How well do first-principles methods describe CsCuHfSe3 (Cmcm)?

Band gap: calculated: GGA-PBE 0.39 eV; DD-r2SCANH with spin-orbit coupling 1.34 eV; HSEsol 1.08 eV; r²SCAN 0.64 eV; HSE 1.15 eV; r2SCAN+rVV10 0.61 eV; an optimally tuned hybrid with spin-orbit coupling 1.45 eV | measured: 1.2 eV (powder, diffuse reflectance)